Hg3S2Se (space group C2) by PBE+D3(BJ) → lattice constant a 7.346 Å, lattice constant b 4.177 Å, lattice constant c 9.594 Å, density 8.404 g/cm³, mean distance to the nearest neighbour 2.438 Å, β of the conventional cell 90.83 °
Al2 Ba1 Si2 (space group No. 62) by PBE → lattice constant a 10.11 Å, lattice constant b 4.258 Å, lattice constant c 10.91 Å, density 3.500 g/cm³, mean distance to the nearest neighbour 2.684 Å, shortest distance from Si to its first shell of neighbours 2.521 Å [experiment: a = 10.07, b = 4.234, c = 10.866 Å (298 K, diffraction, on the paper's own axes)]
Ge1 Hf1 O4 (space group No. 31), biaxially strained by +0.8% in the (001) plane by PBEsol → lattice constant a 3.864 Å, lattice constant b 6.198 Å, lattice constant c 8.907 Å, density 4.906 g/cm³, mean distance to the nearest neighbour 1.830 Å, shortest distance from Hf to its first shell of neighbours 1.919 Å
Hf2WSiC4 (space group P3m1) by r2SCAN → lattice constant a 3.377 Å, lattice constant c 11.11 Å, density 9.342 g/cm³, mean distance to the nearest neighbour 2.002 Å, shortest distance from Si to its first shell of neighbours 1.904 Å, longest distance from Si to its first shell of neighbours 2.014 Å
As2 In6 P3 Sb1 (space group No. 115), at p = 4 GPa by PBEsol → lattice constant a 4.193 Å, lattice constant c 17.73 Å, density 5.610 g/cm³, mean distance to the nearest neighbour 2.542 Å, shortest distance from P to its first shell of neighbours 2.517 Å, longest distance from P to its first shell of neighbours 2.518 Å
F1 Li1 (space group No. 225), at p = 6 GPa by PBEsol → lattice constant a 3.912 Å, density 2.877 g/cm³, mean distance to the nearest neighbour 1.956 Å, shortest distance from Li to another atom 1.956 Å [experiment: F1 Li1 (Fm-3m) at ambient pressure: a = 4.02 Å; F1 Li1 (cubic, Fm-3m) at ambient pressure: density = 2.64 g/cm³ (298 K)]
Al1 In1 N1 Sb1 (space group No. 156), uniaxial strain ∥ [0001]: -1% by PBE → lattice constant a 3.951 Å, lattice constant c 6.543 Å, density 5.210 g/cm³, mean distance to the nearest neighbour 2.173 Å, shortest distance from N to its first shell of neighbours 1.868 Å, longest distance from N to its first shell of neighbours 1.868 Å
Ge1 Pb5 Sn2 (space group No. 156) by PBEsol → lattice constant a 4.707 Å, lattice constant c 30.94 Å, density 7.530 g/cm³, mean distance to the nearest neighbour 2.848 Å, shortest distance from Ge to its first shell of neighbours 2.751 Å, longest distance from Ge to its first shell of neighbours 2.813 Å
Cr7 W6 (space group No. 166), biaxially strained by -1.5% in the (0001) plane by PBE → lattice constant a 4.749 Å, lattice constant c 26.99 Å, density 13.87 g/cm³, mean distance to the nearest neighbour 2.518 Å, shortest distance from Cr to its first shell of neighbours 2.356 Å, longest distance from Cr to its first shell of neighbours 2.858 Å
S1 Se3 Ta2 (space group No. 6) by PBE+D3(BJ) → lattice constant a 5.889 Å, lattice constant b 3.388 Å, lattice constant c 6.499 Å, density 8.458 g/cm³, mean distance to the nearest neighbour 2.526 Å
Al1 B2 N3 (space group No. 63), at p = 4 GPa by rev-vdW-DF2 → lattice constant a 2.664 Å, lattice constant b 14.34 Å, lattice constant c 6.035 Å, density 2.612 g/cm³, mean distance to the nearest neighbour 1.485 Å, shortest distance from Al to its first shell of neighbours 1.717 Å
Al1 Ga1 O3 (space group No. 161) by LDA → lattice constant a 4.851 Å, lattice constant c 13.09 Å, density 5.405 g/cm³, mean distance to the nearest neighbour 1.871 Å, shortest distance from O to its first shell of neighbours 1.863 Å, longest distance from O to its first shell of neighbours 2.072 Å